Calculated properties

Task: estimate the DFT (r2SCAN) result for sodium palladium gold silicide (NaPd$_2$AuSi$_2$) (Imma, No. 74).
Answer: volume 17.1 Å^3/atom

Task: estimate the DFT (r2SCAN) result for the Mg-Rh-Sn compound MgRh$_2$Sn (Fm$\bar{3}$m, No. 225).
Answer: volume 15.5 Å^3/atom

Q: What does HSE06+D3 give for gallium sulfide (Ga$_2$S$_3$) (P$\bar{3}$m1, No. 164)?
A: The volume is 19.6 Å^3/atom.
As measured, Ga2S3 (Cc) has a volume of 21.34 Å³/atom (294 K, diffraction).

Q: What does r2SCAN+U give for CaV$_2$O(PO$_4$)$_2$ (Pnma, No. 62)?
A: The volume is 12.0 Å^3/atom.
As measured, CaV2O(PO4)2 (Pnma) has a volume of 11.91 Å³/atom (diffraction).

Q: What does DFT (r2SCAN) give for hafnium telluride (HfTe$_4$) (P2$_1$/m, No. 11)?
A: The volume is 35.5 Å^3/atom.

Task: estimate the DFT (r2SCAN) result for pyrite-type GeN$_2$ (Pa$\bar{3}$, No. 205).
Answer: volume 8.5 Å^3/atom

Q: What does DFT (r2SCAN) give for the Hf-Ag compound HfAg$_3$ (P4/nmm, No. 129)?
A: The volume is 18.6 Å^3/atom.

Q: What does DFT (r2SCAN) give for FeRh4Ga3 (P4/mmm)?
A: The volume is 13.5 Å^3/atom.

Q: What does DFT (r2SCAN) give for NdGa3(BO3)4 (R32)?
A: The volume is 9.8 Å^3/atom.
Experiment gives it a volume of 9.77 Å³/atom (diffraction).

Task: estimate the r2SCAN+U result for ZrTiF6 (Fm-3m).
Answer: volume 17.6 Å^3/atom
When ZrTiF6 (Fm-3m) is measured, the volume is 17.29 Å³/atom (diffraction).

Q: What does r2SCAN+U give for antipovite (Cu$_5$O$_2$(PO$_4$)$_2$)?
A: The volume is 11.1 Å^3/atom.
In experiments on Cu5O2(PO4)2 (P-1), the volume is 11.35 Å³/atom (diffraction).

Q: What does DFT (r2SCAN) give for delafossite CuInO2 (R-3m)?
A: The volume is 13.7 Å^3/atom.
As measured, CuInO2 (R-3m) has a volume of 13.60 Å³/atom (diffraction).